Simulation summary

CsF$_{3}$Ni (R3m, rhombohedral) | DD-r2SCANH | calculated widest gap in the density of states around E$_{F}$: 9.346 eV | calculated ε(lowest unoccupied) − ε(highest occupied): 9.346 eV | maximum local spin moment: 1.837 μB [expt.: CsF3Ni (P63/mmc): ordered moment 2.26 μB (for Ni, neutron diffraction)]